DFT results

Within r2SCAN, barium perrhenate (BaRe2O8) (R-3) is found to have a volume of 24.0 Å3/atom.

C5H4O3N4 (P1) was studied in HSE06+D3, where its volume equals 9.6 Å3/atom.

When PbSnO3 (Fd-3m) is measured, the volume is 15.39 Å³/atom (diffraction). Within r2SCAN, lead metastannate (PbSnO3) (R3c) is found to have a volume of 13.7 Å3/atom.

Within r2SCAN, Ba2Pd4Sb2Te (P-3m1) is found to have a volume of 26.4 Å3/atom.

Within r2SCAN, SrCdZnO3 (Cmcm) is found to have a volume of 15.8 Å3/atom.

Tl2GeSe3 (P-1) was studied in r²SCAN+rVV10, where its volume equals 29.0 Å3/atom.

Ta2SiTe2 (R3m) was studied in PBEsol, where its volume equals 21.9 Å3/atom.

As measured, ZrNi2Si2 (I4/mmm) has a volume of 13.61 Å³/atom (diffraction). Within r2SCAN, ZrNi2Si2 (I4/mmm) is found to have a volume of 13.6 Å3/atom.

Cs2PbClF3 (I4mm) was studied in PBEsol, where its volume equals 28.3 Å3/atom.

Experiment gives Nb5Si3 (I4/mcm) a volume of 15.91 Å³/atom (diffraction). pentaniobium trisilicide (Nb5Si3) (I4/mcm) was studied in r2SCAN, where its volume equals 16.1 Å3/atom.

Ni4Be3Ge (P4/mmm) was studied in r2SCAN, where its volume equals 9.6 Å3/atom.

Within r²SCAN+rVV10, Ba4N2HI (R-3m) is found to have a volume of 27.3 Å3/atom.

In experiments on TeO2 (P41212), the volume is 14.66 Å³/atom (diffraction). tellurium dioxide (TeO2) (P4_12_12) was studied in r²SCAN+rVV10, where its volume equals 16.9 Å3/atom.

Within r2SCAN, Mg3Pd4Tl (Im-3m) is found to have a volume of 16.5 Å3/atom.

LiScBr4 (P2/c) was studied in rev-vdW-DF2, where its volume equals 26.4 Å3/atom.

Within r2SCAN, La2Zr3O9 (P-1) is found to have a volume of 13.4 Å3/atom.